First-principles data

1. monoclinic NaSbS2 (space group C2/c): revPBE+D3 V/N 22.2 Å3/atom; vs expt.: NaSbS2 (P-1): volume = 23.95 Å³/atom (diffraction)
2. Ni31Si12 (space group P321): r2SCAN+D4 local spin moment on Ni 0.00 Bohr magnetons
3. Mg₃Cd (space group P6₃/mmc, No. 194): BEEF-vdW unit-cell edge length a 6.338 Å, c-axis length 5.142 Å; vs expt.: a = 6.31 Å (hP8)
4. Ba₃V₂O₈ (space group R-3m, No. 166): LAK V/N 16.3 Å3/atom; vs expt.: volume = 15.88 Å³/atom (diffraction)
5. SmNbO4 (space group C2/c): r2SCAN (remark: of the electrons alone, at long wavelengths) refractive index 2.11, birefringence 0.109
6. Na₂Ti₂As₂O (space group I4/mmm, No. 139): revPBE V/N 18.8 Å3/atom
7. cubic ZrO2 (space group Fm-3m): MS2 (remark: without LO-TO splitting) ω_max(Γ) 569 cm^-1; vs expt.: ZrO2 (monoclinic, P21/c): highest zone-centre phonon = 757 cm⁻¹ (highest Raman-active mode, Raman spectroscopy)
8. fluorite-type LuH₂ (space group Fm-3m, No. 225): SCAN formation energy per atom -0.76 eV per atom; vs expt.: formation enthalpy = -208 kJ/mol
9. rock-salt CaSe (space group Fm-3m, No. 225): LAK unit-cell edge length a 5.975 Å; vs expt.: a = 5.92 Å (cF8)
10. copper metaborate CuB₂O₄: HSE06+D3 high-frequency dielectric constant 3.14
11. Sr2YTaO6 (space group P21/c): HSE06+D3 (remark: of the electrons alone, at long wavelengths) refractive index 1.96, birefringence 0.00981
12. pseudobrookite MgTi₂O₅: revPBE+D3 computed minimum vertical gap between the valence and conduction bands 2.92 eV; vs expt.: band gap = 3.6 eV (298 K)
13. Zr3Al (space group Pm-3m): PBE+D3 unit-cell edge length a 4.322 Å; vs expt.: a = 4.381 Å (L1_2)
14. stibnite Sb2S3 (space group Pnma): PBEsol longitudinal sound speed c_l 3.35 km/s, transverse sound velocity 1.92 km/s, T_D 214 K; vs expt.: Debye temperature = 310 K (orthorhombic)
15. hcp Re (space group P63/mmc): r2SCAN elastic stiffness c44 156 GPa, elastic stiffness c66 183 GPa; vs expt.: C44 = 161 GPa (hcp), C66 = 171.4 GPa (hexagonal, single crystal, 298 K)
16. LuCo₃ (space group R-3m, No. 166): r2SCAN+rVV10 unit-cell edge length a 4.944 Å, c-axis length 23.520 Å; vs expt.: a = 4.955, c = 24.101 Å (PuNi3 type, X-ray diffraction)
17. Pd2Al (space group Pnma): optB86b-vdW unit-cell edge length a 5.435 Å, lattice parameter b 4.073 Å, c-axis length 7.819 Å
18. Cs₂HgSn₃S₈ (space group P2₁2₁2₁, No. 19): PBEsol formation energy per atom -0.62 eV per atom
19. Sr2PbO4-type Cd₂SnO₄: PBE0 computed E_gap 2.77 eV
20. KEuGeS₄ (space group P2₁, No. 4): HSE06 computed E_gap 0.99 eV; vs expt.: band gap = 1.71 eV
21. Sr5Nb4O15 (space group P-3c1), on the r2SCAN+D4 structure: r2SCAN (remark: of the electrons alone, at long wavelengths) refractive index 2.12, birefringence 0.139
22. LaVI5O16 (space group P21/c): revPBE+D3 formation energy per atom -0.90 eV per atom
23. stephanite (Ag₅SbS₄): vdW-DF2 unit-cell edge length a 7.987 Å, lattice parameter b 13.012 Å, c-axis length 9.711 Å; vs expt.: a = 7.873, b = 12.467, c = 8.583 Å (diffraction, on the paper's own axes)
24. monazite-type SrSeO₄, r²SCAN-relaxed geometry: HSE06 computed minimum vertical gap between the valence and conduction bands 5.99 eV
25. iridarsenite (IrAs₂): PBE+D3 V/N 17.5 Å3/atom; vs expt.: volume = 17.34 Å³/atom (diffraction)
26. periclase (MgO): r2SCANh (remark: without LO-TO splitting) ω_max(Γ) 405 cm^-1; vs expt.: highest zone-centre phonon = 396 cm⁻¹ (rocksalt, single crystal, 300 K, infrared spectroscopic ellipsometry)
27. hexagonal LaBr₃ (space group P6₃/m, No. 176): r2SCAN+rVV10 V/N 31.0 Å3/atom; vs expt.: volume = 30.98 Å³/atom (diffraction)
28. hexagonal LuMnO₃ (space group P6₃cm, No. 185): SCAN bulk modulus K 187 GPa
29. KEuPSe₄ (space group P2₁/m, No. 11): HSEsol local spin moment on Eu 6.92 Bohr magnetons
30. Heusler Co₂TiSn: PET-OMat (a learned potential that was trained on PBE), at its own relaxed structure and not DFT's formation energy per atom -0.38 eV per atom; vs expt.: formation enthalpy = -154 kJ/mol (powder, 298 K, high-temperature direct synthesis calorimetry)
31. defect chalcopyrite HgGa2S4 (space group I-4): HSEsol unit-cell edge length a 5.517 Å, c-axis length 10.189 Å; vs expt.: a = 5.506, c = 10.299 Å
32. Tl3AsS4 (space group Pnma): HSE06+D3 computed minimum vertical gap between the valence and conduction bands 2.15 eV; vs expt.: band gap = 1.8 eV